First-principles data

ditantalum silicide (Ta₂Si) [I4/mcm] by PBE => formation energy from the elements -0.6 eV per atom; vs measured: formation enthalpy -125.6 kJ/mol (tetragonal)
rubidium palladium selenide (Rb₂Pd₃Se₄) [Fddd] by PBEsol => cell volume per atom 26 Å3/atom
TiCoNiAl [P4mm] by PBE => magnetic moment 0.2 Bohr magnetons per atom
indium gallium antimonide (In₂GaSb₃) [Imm2] by PET-OMat-S (machine-learned potential) (remark: without LO-TO splitting) => highest optical phonon frequency at Γ 191 cm-1
europium chromium manganese antimonide (Eu₂CrMnSb₄) [Imm2] by PBE => calculated band gap 0.0 eV
2H-aluminum phosphide by r2SCAN+D3(BJ) (remark: without LO-TO splitting) => highest optical phonon frequency at Γ 445 cm-1
W2SeTe3 [Pm] by r2SCAN+D3(BJ) (remark: doubtful) => length of lattice vector c 14.03 Å
rock-salt potassium chloride, P = 2 GPa by MACE-MPA-0 (machine-learned potential) (remark: without LO-TO splitting) => highest optical phonon frequency at Γ 156 cm-1; vs measured: KCl (Fm-3m) at ambient pressure: highest zone-centre phonon 145.4 cm⁻¹